First-principles data

[HSE06+D3] orthorhombic SiS2 in Ibam, +3% uniaxial strain along [100], other dimensions held: computed band-gap energy = 4.10 eV
[TM] HfNbInAl in P4mm: computed band-gap energy = 0.00 eV
[evGW@r2SCAN] YVO4 in I41/amd: computed band-gap energy = 6.18 eV [experimental value: band gap = 3.8 eV (zircon, single crystal, optical absorption and reflectance)]
[HISS] MgCu2SiSe4 in I-42m: computed band-gap energy = 2.62 eV
[HISS] In2GaTeSe2 in P3m1, +1.6% uniaxial strain along [11-20], other dimensions held: computed band-gap energy = 0.94 eV
[revM06] alpha-cristobalite germanium oxide in P4_12_12, (100) in-plane biaxial strain of -1%: computed band-gap energy = 7.64 eV [experimental value: unstrained GeO2 (rutile, P42/mnm): band gap = 4.68 eV]
[OFR2] NbTa2C2 in R-3m, with the lattice vectors of NbV2C2: computed band-gap energy = 0.00 eV
[DSH] ordered Mg0.25Cd0.25Zn0.5Se in R3m, with the lattice vectors of MgCdZn2S4: computed band-gap energy = 3.15 eV